Simulation summary

DFT (PBEsol) gives Cs2AgBiCl6 double perovskite (Fm-3m) (at 2 GPa) a hole mass (harmonic mean over directions) of 0.355 m_e. DFT (PBEsol) predicts that rutile tin(IV) oxide ((001) in-plane biaxial strain of -0.5%) has a hole mass (harmonic mean over directions) of 1.388 m_e, a shear modulus (Hill average) of 88.57 GPa, a Young's modulus (Hill average) of 231.4 GPa, an elastic constant C11 of 237.2 GPa and an elastic constant C12 of 172.1 GPa. In experiments on unstrained SnO2 (P42/mnm), the Young's modulus is 263 GPa (298 K), the C11 is 261.7 GPa (single crystal) and the C12 is 177.2 GPa (single crystal). In experiments on unstrained SnO2 (cassiterite (rutile structure), P42/mnm), the shear modulus is 101.8 GPa (298 K, isotropic average). optB86b-vdW gives Ga2AlN3 (I-4m2) a hole mass (harmonic mean over directions) of 0.465 m_e. DFT (PBE) predicts that CuAu-ordered AlGaN₂ ((001) in-plane biaxial strain of +0.8%) has a hole mass (harmonic mean over directions) of 0.521 m_e. DFT (PBEsol) gives tetragonal LiKTe (P4/nmm) (at a pressure of 4 GPa) (remark: doubtful) a hole mass (harmonic mean over directions) of 0.677 m_e. DFT (PBEsol) predicts that tetragonal InScLuN₃ (I4mm) has a hole mass (harmonic mean over directions) of 0.323 m_e, a shear modulus (Hill average) of 125.8 GPa, a Young's modulus (Hill average) of 308.8 GPa, an elastic constant C11 of 372.1 GPa and an elastic constant C12 of 79.62 GPa. DFT-LDA gives β-cristobalite SiO2 (I-42d) a hole mass (harmonic mean over directions) of 3.154 m_e. PBE+D3(BJ) gives berndtite (stannic sulfide) (P-3m1) a hole mass (harmonic mean over directions) of 0.661 m_e, a shear modulus (Hill average) of 23.48 GPa, a Young's modulus (Hill average) of 58.04 GPa, an elastic constant C11 of 127.0 GPa and an elastic constant C12 of 33.15 GPa. DFT (PBEsol) predicts that cubic boron monoarsenide (F-43m) has a hole mass (harmonic mean over directions) of 0.229 m_e, a shear modulus (Hill average) of 127.8 GPa, a Young's modulus (Hill average) of 294.4 GPa, an elastic constant C11 of 276.7 GPa, an elastic constant C12 of 72.91 GPa and an elastic constant C44 of 148.7 GPa. As measured, it has a shear modulus of 128 GPa (zincblende, single crystal, averaged), a Young's modulus of 388 GPa (cubic, single crystal), a C11 of 285 GPa (zinc blende, single crystal, surface acoustic waves and picosecond ultrasonics), a C12 of 79.5 GPa (zinc blende, single crystal, from C11 and literature bulk modulus) and a C44 of 149 GPa (cubic, single crystal, 298 K). DFT (PBEsol) gives tetragonal AlScN₂ (P4/mmm) (+3.6% [110] uniaxial strain, lateral dimensions fixed) a hole mass (harmonic mean over directions) of 0.290 m_e, an energy relative to the unstrained cell of 14.48 meV/atom and a uniaxial stress, positive in tension of 12.35 GPa. r²SCAN+rVV10 gives calcite CaCO3 (R-3c) (at 20 GPa) a hole mass (harmonic mean over directions) of 2.344 m_e. PBE+D3 gives trigonal Mg₂SrN₂ (P-3m1) a hole mass (harmonic mean over directions) of 0.440 m_e. MS2 predicts that Cu2O (Pn-3m) (+0.5% biaxial strain in the (001) plane) has a hole mass (harmonic mean over directions) of 0.333 m_e. When unstrained Cu2O (Pn-3m) is measured, the hole mass is 0.58 m_e (cyclotron resonance). DFT (PBEsol) predicts that rhombohedral calcium carbodiimide (R-3m) ((0001) in-plane biaxial strain of -0.8%) has a hole mass (harmonic mean over directions) of 0.812 m_e, a shear modulus (Hill average) of 19.34 GPa, a Young's modulus (Hill average) of 53.61 GPa, an elastic constant C11 of 106.2 GPa and an elastic constant C12 of 41.49 GPa. PBE+U gives cubic zinc telluride (at a pressure of 1 GPa) a hole mass (harmonic mean over directions) of 0.211 m_e. Experiment gives ZnTe (zincblende, F-43m) at ambient pressure a hole mass of 0.6 m_e. DFT (PBE) gives rhombohedral SnSiO₃ (R-3) a hole mass (harmonic mean over directions) of 0.445 m_e. DFT (PBE) gives CaZnSe2 (P3m1) a hole mass (harmonic mean over directions) of 0.665 m_e. PBE+D3 predicts that Ga3BP4 (P-43m) has a hole mass (harmonic mean over directions) of 0.312 m_e. LDA (VWN) gives half-Heusler SnCoTa a hole mass (harmonic mean over directions) of 1.215 m_e. r2SCAN meta-GGA gives rock-salt calcium monosulfide (Fm-3m) a hole mass (harmonic mean over directions) of 0.511 m_e. DFT (PBE) predicts that CsCl-type caesium bromide (Pm-3m) (at a pressure of 2 GPa) has a hole mass (harmonic mean over directions) of 0.925 m_e. DFT (PBE) predicts that cubic caesium calcium hydride (Pm-3m) (remark: doubtful) has a hole mass (harmonic mean over directions) of 0.926 m_e. DFT (PBEsol) gives YGaN2 (P-4m2) (+1.5% biaxial strain in the (110) plane) a hole mass (harmonic mean over directions) of 1.376 m_e, a shear modulus (Hill average) of 32.04 GPa, a Young's modulus (Hill average) of 88.98 GPa, an energy relative to the unstrained cell of 2.097 meV/atom and a mean in-plane stress, positive in tension of 1.522 GPa. PBEsol+D3(BJ) predicts that cubic zinc monoselenide (F-43m) (in the unit cell of ZnS) has a hole mass (harmonic mean over directions) of 0.236 m_e. Experiment gives unstrained ZnSe (zincblende, F-43m) a hole mass of 0.6 m_e.